GGA-PBE gives V2Cu2Al3Ge5 in Cmcm, orthorhombic a net magnetization of 0.00 μ_B/atom.
PBE+D3(BJ) predicts that ordered AlTe0.5Se0.25S0.25 in P3m1, trigonal (using the Ga4Te2SeS cell parameters) has a K0 of 34 GPa.
PET-OMat-S (machine-learned potential) predicts that ordered Sc0.5In0.5N in P4/mmm, tetragonal (uniaxial ε_[110] = +3.6%, ε⊥ = 0) has a strain energy of 13.25 meV atom⁻¹ and a σ_uniaxial (tensile > 0) of 8.818 GPa.
HSE06@PBE gives ordered W0.5Mo0.5Se0.75Te1.25 in P3m1, trigonal (-1% axial strain in the [0001] direction) a calculated band-gap energy of 0.92 eV.
optB88-vdW gives CsRbSnCl6 in F-43m, cubic (remark: without LO-TO splitting) a highest-frequency Γ mode without LO–TO splitting of 287 1/cm.
As measured, GeO2 (P3121) has a C33 of 118.8 GPa (single crystal, Brillouin scattering), a C44 of 38.6 GPa (single crystal, Brillouin scattering), a longitudinal speed of sound of 4.1 km/s (α-quartz, polycrystal) and a transverse speed of sound of 2.55 km/s (α-quartz, polycrystal). As measured, GeO2 (amorphous) has a Poisson's ratio of 0.214 (glass). As measured, GeO2 (tetragonal, P42/mnm) has a Debye temperature of 870 K. r2SCAN meta-GGA predicts that hexagonal germanium(IV) oxide has an elastic modulus C33 of 111.3 GPa, an elastic modulus C44 of 34.63 GPa, a ν_VRH of 0.230, a polycrystalline longitudinal elastic wave velocity vl of 4.270 km s⁻¹, a polycrystalline transverse sound velocity of 2.528 km s⁻¹ and a Debye temperature from elastic wave velocities of 349.3 K.
GGA-PBEsol predicts that CrMoAl8 in C2/m, monoclinic has a d_avg (Al site to first-shell neighbours) of 2.674 Å.
PET-MAD-S 1.6+D3(BJ) (machine-learned potential) gives ordered KTa0.5Nb0.5O3 in Pm, monoclinic (-4.5% biaxial strain parallel to (001)) a volume per atom of 13.0 Å3/atom.